{"compound": "MgCu3O4", "space_group": "Amm2", "system": "on the lattice of MgSn3O4", "method": "LDA+U", "density of states N(E) averaged over approximately EF ± 0.2 eV [states/eV per atom]": 0.283}
{"compound": "TaWSe4", "system": "freestanding sheet, uniaxial Δa/a0 = +4.8%, with a the shortest lattice vector", "method": "r2SCAN meta-GGA", "density of states N(E) averaged over approximately EF ± 0.2 eV [states/eV per atom]": 0.408}
{"compound": "Ag", "space_group": "Fm-3m", "system": "at 12 GPa", "method": "WC", "density of states N(E) averaged over approximately EF ± 0.2 eV [states/eV per atom]": 0.249, "average Fermi velocity [10⁵ m/s]": 14.59}
{"compound": "NbN", "space_group": "Fm-3m", "system": "at 3 GPa", "method": "DFT (PBE)", "density of states N(E) averaged over approximately EF ± 0.2 eV [states/eV per atom]": 0.517}
{"compound": "1T-vanadium ditelluride", "system": "+3% [0001] uniaxial strain", "method": "DFT-LDA", "density of states N(E) averaged over approximately EF ± 0.2 eV [states/eV per atom]": 0.750, "average Fermi velocity [10⁵ m/s]": 3.045, "electron spin polarization in an energy window around EF [%]": -0.76, "largest on-site spin moment [Bohr magnetons]": 0.673, "E_strained − E_unstrained [meV atom⁻¹]": 1.656, "axial stress under uniaxial loading (tensile positive) [GPa]": 0.539}
{"compound": "RbAgF3", "space_group": "Pm-3m", "system": "+0.5% uniaxial strain along [111]", "method": "WC", "density of states N(E) averaged over approximately EF ± 0.2 eV [states/eV per atom]": 0.257}
{"compound": "BVO4", "space_group": "#65", "system": "at a pressure of 15 GPa", "method": "DFT (PBE)", "density of states N(E) averaged over approximately EF ± 0.2 eV [states/eV per atom]": 0.131}
{"compound": "FeNi3AgAl3", "space_group": "#99", "method": "DFT-LDA", "density of states N(E) averaged over approximately EF ± 0.2 eV [states/eV per atom]": 0.592}
{"compound": "BiNbZr2H6", "space_group": "#38", "system": "at a pressure of 1.5 GPa", "method": "rVV10", "density of states N(E) averaged over approximately EF ± 0.2 eV [states/eV per atom]": 0.403}
{"compound": "CrN", "space_group": "Fm-3m", "system": "on the lattice of NbN", "observed": "unstrained CrN (Fm-3m): ordered moment = 2.4 μB (for Cr, in the orthorhombic phase below the Néel point, by neutron diffraction)", "method": "DFT (PBEsol)", "density of states N(E) averaged over approximately EF ± 0.2 eV [states/eV per atom]": 0.855, "average Fermi velocity [10⁵ m/s]": 2.178, "electron spin polarization in an energy window around EF [%]": 79.26, "largest on-site spin moment [Bohr magnetons]": 2.803}
{"compound": "ZrTiGeSi3", "space_group": "C2", "system": "+2% biaxial strain in the (001) plane, other dimensions held", "method": "DFT-LDA", "density of states N(E) averaged over approximately EF ± 0.2 eV [states/eV per atom]": 0.354, "E_strained − E_unstrained [meV atom⁻¹]": 11.40, "mean in-plane normal stress in the tension-positive convention [GPa]": 6.136}
{"compound": "Ge2SbGaTe5", "space_group": "#156", "method": "r2SCAN+rVV10", "density of states N(E) averaged over approximately EF ± 0.2 eV [states/eV per atom]": 0.251}
{"compound": "TiHfC2", "space_group": "#186", "method": "DFT (PBE)", "remark": "doubtful", "density of states N(E) averaged over approximately EF ± 0.2 eV [states/eV per atom]": 0.069}
{"compound": "Ta2Cr2CN3", "space_group": "#12", "method": "DFT (PBE)", "density of states N(E) averaged over approximately EF ± 0.2 eV [states/eV per atom]": 0.373}
{"compound": "Ni4GeSi", "space_group": "#187", "method": "DFT (PBEsol)", "density of states N(E) averaged over approximately EF ± 0.2 eV [states/eV per atom]": 0.566}
{"compound": "Co4HfZrSi4", "space_group": "#12", "method": "DFT (PBE)", "density of states N(E) averaged over approximately EF ± 0.2 eV [states/eV per atom]": 0.532}
{"compound": "SnMoS2Se2", "space_group": "#156", "system": "(0001) biaxial strain, ε = -0.8%", "method": "WC", "density of states N(E) averaged over approximately EF ± 0.2 eV [states/eV per atom]": 0.269}
{"compound": "Ti3Cr3S", "space_group": "#8", "system": "(010) biaxial strain, ε = +2.4%", "method": "DFT (PBEsol)", "density of states N(E) averaged over approximately EF ± 0.2 eV [states/eV per atom]": 0.769}
{"compound": "PtCoSi2", "space_group": "#31", "method": "LDA (VWN)", "density of states N(E) averaged over approximately EF ± 0.2 eV [states/eV per atom]": 0.212}
{"compound": "HfTiSi4", "space_group": "F222", "system": "at 2.5 GPa", "method": "vdW-DF2", "density of states N(E) averaged over approximately EF ± 0.2 eV [states/eV per atom]": 0.370}
{"compound": "zinc-blende GaBi", "space_group": "F-43m", "method": "WC", "density of states N(E) averaged over approximately EF ± 0.2 eV [states/eV per atom]": 0.117}
{"compound": "RuCoNiSi6", "space_group": "#156", "system": "(0001) biaxial strain, ε = +1.5%", "method": "DFT (PBEsol)", "density of states N(E) averaged over approximately EF ± 0.2 eV [states/eV per atom]": 0.336}
{"compound": "TaNb3C4", "space_group": "#47", "system": "-1.5% [001] uniaxial strain", "method": "DFT (PBEsol)", "density of states N(E) averaged over approximately EF ± 0.2 eV [states/eV per atom]": 0.343, "axial stress under uniaxial loading (tensile positive) [GPa]": -7.175}
{"compound": "Ta2Nb2VN5", "space_group": "#44", "system": "at a pressure of 6 GPa", "method": "DFT (PBE)", "density of states N(E) averaged over approximately EF ± 0.2 eV [states/eV per atom]": 0.424}
{"compound": "CaAl2Ge2", "space_group": "#164", "method": "TPSS", "density of states N(E) averaged over approximately EF ± 0.2 eV [states/eV per atom]": 0.115}
{"compound": "cubic SrRuO3", "space_group": "Pm-3m", "system": "at 12 GPa", "observed": "SrRuO3 (Pnma): ordered moment = 1.4 μB (for Ru, at a low temperature, by neutron diffraction, on a powder)", "method": "DFT (PBEsol)", "remark": "not the ground state", "density of states N(E) averaged over approximately EF ± 0.2 eV [states/eV per atom]": 0.692, "electron spin polarization in an energy window around EF [%]": 8.64, "largest on-site spin moment [Bohr magnetons]": 0.641}
{"compound": "Pt2Cu3Al5", "space_group": "P4/mmm", "system": "+0.75% biaxial strain in the (001) plane", "method": "DFT-LDA", "remark": "doubtful", "density of states N(E) averaged over approximately EF ± 0.2 eV [states/eV per atom]": 0.319}
{"compound": "CrAsCl", "space_group": "#156", "method": "rev-vdW-DF2", "remark": "not the ground state", "density of states N(E) averaged over approximately EF ± 0.2 eV [states/eV per atom]": 1.284, "average Fermi velocity [10⁵ m/s]": 1.590, "electron spin polarization in an energy window around EF [%]": 66.12, "largest on-site spin moment [Bohr magnetons]": 2.973}
{"compound": "Ta2WN3", "space_group": "P-6", "method": "PW91", "density of states N(E) averaged over approximately EF ± 0.2 eV [states/eV per atom]": 0.393}
{"compound": "L1₁-ordered PtCu", "method": "DFT (PBE)", "density of states N(E) averaged over approximately EF ± 0.2 eV [states/eV per atom]": 0.439, "average Fermi velocity [10⁵ m/s]": 7.314}
{"compound": "TiMoIr3Co3", "space_group": "#115", "system": "(001) biaxial strain, ε = -1%", "method": "DFT (PBEsol)", "density of states N(E) averaged over approximately EF ± 0.2 eV [states/eV per atom]": 0.665, "E_strained − E_unstrained [meV atom⁻¹]": 4.366, "mean in-plane normal stress in the tension-positive convention [GPa]": -5.291}
{"compound": "B2 ScRu", "system": "at a pressure of 16 GPa", "method": "WC", "density of states N(E) averaged over approximately EF ± 0.2 eV [states/eV per atom]": 0.755, "average Fermi velocity [10⁵ m/s]": 5.970}